vdW-DF run on Y2RuCo3 (R-3m) finished: theoretical VBM–CBM gap = 0.0 eV
DFT (r2SCAN) run on Cu2GaAlO4 (P-6m2) finished: theoretical VBM–CBM gap = 1.6 eV; vs measured: CuAl0.5Ga0.5O2 (alloy, R-3m): band gap 2.84 eV (optical absorption)